DFT results

ThCr2Si2-type Pd₂LaAs₂; PBE+D3; longitudinal wave velocity v_l 4.45 km s⁻¹; transverse sound velocity v_t 2.23 km s⁻¹; Debye temperature 277 K [measured: Debye temperature = 261 K (calorimetric, low-temperature specific heat)]
CaZn2N2 [P-3m1]; HSE06+D3; theoretical minimum direct energy gap 2.08 eV [measured: band gap = 1.8 eV (trigonal P-3m1, powder, 300 K, diffuse reflectance)]
Cs₂Sb (cesium antimonide) [Pnma, #62]; LDA; theoretical minimum direct energy gap 0.46 eV
YCd₄O₁₀B₃ [Cm, #8], using the r²SCAN-relaxed structure; an optimally tuned hybrid with spin-orbit coupling; theoretical minimum direct energy gap 4.80 eV
kesterite-type copper zinc tin sulfide; MS2; mean atomic volume 19.9 Å³ per atom [measured: volume = 20.02 Å³/atom (293 K, diffraction)]
PrCOB [Cm, #8]; r2SCAN+D3; E_f -3.23 eV/atom
rhombohedral chromium(III) bromide; revTPSS (remark: it relaxed far from the starting structure); lattice parameter along the a axis 6.374 angstrom; cell length c 23.561 angstrom [measured: a = 6.27, c = 18.269 Å (rhombohedral layered, 300 K, hexagonal setting, X-ray powder diffraction)]
argyrodite (Ag₈GeS₆); HSE06; lattice parameter along the a axis 15.257 angstrom; length of lattice vector b 7.578 angstrom; cell length c 10.705 angstrom [measured: a = 15.149, b = 7.476, c = 10.589 Å (diffraction, on the paper's own axes)]
Fe2B2O5 [P-1]; BLYP; spin magnetic moment of Fe 3.36 μB
Ba3Sr2Ti5O15 [C2/m]; MS2; lattice parameter along the a axis 16.769 angstrom; length of lattice vector b 5.595 angstrom; cell length c 6.851 angstrom; β angle 105.80 degrees
antimony sulfide bromide [Pnma, #62], r2SCAN+rVV10 optimized structure; PBE0; theoretical minimum direct energy gap 3.23 eV [measured: band gap = 2.2 eV (single crystal, photoconductivity spectrum)]
CsNbB2O6 [Pmn21], on the r2SCAN structure; QSGW; theoretical minimum direct energy gap 7.53 eV